At the PET-OMat-S (machine-learned potential) level, indium(III) arsenide (InAs) (under uniaxial strain of +0.75% in the [111] direction) shows a strain energy Es of 0.411 meV per atom and a σ (uniaxial, tension positive) of 0.613 GPa.
According to SevenNet-l3i5 (machine-learned potential), CdZnSn2O6 (R3) has a Voigt–Reuss–Hill shear modulus of 37.05 GPa, a VRH-averaged elastic modulus E of 101.5 GPa, an elastic modulus C11 of 244.2 GPa, an elastic modulus C12 of 126.4 GPa, an elastic modulus C13 of 77.04 GPa and an elastic modulus C33 of 163.1 GPa.
At the r2SCAN+SOC level, In2AlAsSb2 (Pm) (under biaxial strain of +1% in the (010) plane) shows a strain energy Es of 1.994 meV per atom and a half-trace of the in-plane stress tensor (compression negative) of 1.007 GPa.
At the r²SCAN level, Ti3Cu (Pm-3n) (same cell size and shape as Ti3Au) (remark: doubtful: the average over energy may be far from the value at the Fermi level itself, and can even change the other way) shows a DOS within ~0.2 eV of EF of 1.211 states/eV per atom.
According to PET-MAD-S 1.6 (machine-learned potential), AuIn3 (C2/m) (under biaxial strain of -0.75% in the (001) plane) (remark: doubtful: it relaxed to a cell whose proportions differ from the given one's by over 8%) has a strain energy Es of 0.185 meV per atom and a half-trace of the in-plane stress tensor (compression negative) of -0.179 GPa.
At the PET-OMat-S (machine-learned potential) level, MnZnO3 (R32) shows an average volume per atom of 10.2 Å³/atom.
According to SevenNet-l3i5 (machine-learned potential), ScBiMn2O6 (R3) has a minimum optical phonon frequency ω_min at the Γ point (imaginary modes negative) of 113.6 cm^-1.
At the PBEsol level, Fe3Ni2 (C2/m) (under biaxial strain of -1.2% in the (100) plane) shows an average volume per atom of 10.8 Å³/atom.
At the PBEsol+D3(BJ) level, Al3P2As (Imm2) (under biaxial strain of +0.8% in the (001) plane) shows a theoretical band gap of 1.30 eV.
At the PET-OMAD-S (machine-learned potential) level, ZrTa3Nb4N8 (P3m1) (under biaxial strain of +0.75% in the (0001) plane) shows a strain energy Es of 1.999 meV per atom and a half-trace of the in-plane stress tensor (compression negative) of 4.001 GPa.
According to rev-vdW-DF2, Sc2Ge3Te6 (R3m) has a cell length a of 4.087 Å, a unit cell dimension c of 64.88 Å, a crystallographic density Dx of 5.697 g/cm^3, a mean NN distance of 2.836 Å, a shortest Ge–X distance (X in the first shell) of 2.781 Å and a longest Ge–neighbour distance in the first coordination sphere of 2.801 Å.
According to PBE+D3(BJ), α-SnO (P4/nmm) has a crystallographic density Dx of 6.400 g/cm^3, a mean NN distance of 2.243 Å, a cell length a of 3.838 Å, a unit cell dimension c of 4.746 Å and a minimum distance from Sn to any other atom of 2.243 Å. When it is measured, the density is 6.446 g/cm³ (tetragonal, 273 K) and a = 3.793 Å (litharge type (B10)).
According to MACE-MPA-0 (machine-learned potential), L12 Pd3Pt has an average volume per atom of 15.4 Å³/atom.
According to PET-OMAD-S (machine-learned potential), Nb2Si4C3Ge3 (P3m1) has a Voigt–Reuss–Hill shear modulus of 37.78 GPa, a VRH-averaged elastic modulus E of 102.1 GPa, an elastic modulus C11 of 173.6 GPa, an elastic modulus C12 of 111.4 GPa, an elastic modulus C13 of 60.73 GPa and an elastic modulus C33 of 213.6 GPa.
According to PBEsol, CuGaPCl (I212121) (-1% biaxial strain in the (100) plane) has a strain energy Es of 1.516 meV per atom and a half-trace of the in-plane stress tensor (compression negative) of -0.683 GPa.
According to PBE, Pb2HfTiO6 (Pmm2) has a cell length a of 4.054 Å, a unit-cell parameter b of 8.012 Å, a unit cell dimension c of 4.287 Å, a crystallographic density Dx of 8.786 g/cm^3 and a mean NN distance of 2.054 Å.
At the PET-OMat-S (machine-learned potential) level, V5Si3 (P63/mcm) shows an E_f of -0.54 eV/atom. Experiment gives V5Si3 (I4/mcm) a formation enthalpy of -110.4 kcal/mol (298 K).
According to PET-OMat-S (machine-learned potential), CoPtAl2 (P4/mmm) has a Voigt–Reuss–Hill shear modulus of 44.90 GPa, a VRH-averaged elastic modulus E of 124.1 GPa, an elastic modulus C11 of 184.6 GPa, an elastic modulus C12 of 169.3 GPa, an elastic modulus C13 of 163.4 GPa and an elastic modulus C33 of 212.2 GPa.
According to SevenNet-l3i5 (machine-learned potential), WZ indium(III) phosphide has an average volume per atom of 26.5 Å³/atom. Experiment gives InP (F-43m) a volume of 25.27 Å³/atom (diffraction).
At the rigid-ion Morse (force field) level, GeZrO4 (P21/c) shows a Voigt–Reuss–Hill shear modulus of 135.3 GPa, a VRH-averaged elastic modulus E of 346.7 GPa and an energy relative to the P-4m2 phase of -409.9 meV per atom.
At the PBE level, spinel germanium(IV) nitride shows a theoretical band gap of 2.23 eV.
According to PW91, TaNb4N5 (P-6m2) (+1% biaxial strain in the (0001) plane) has a DOS within ~0.2 eV of EF of 0.112 states/eV per atom.
At the LDA level, anatase-type stannic oxide (I41/amd) (under uniaxial strain of +1% in the [001] direction) shows a total (electronic + ionic) dielectric constant of 9.2. In the lab, unstrained SnO2 (P42/mnm) shows a static permittivity of 9 (ceramic).
At the CHGNet 0.3.0 (machine-learned potential) level, ordered Cd0.5Zn0.5O (P4/mmm) shows an average volume per atom of 12.1 Å³/atom.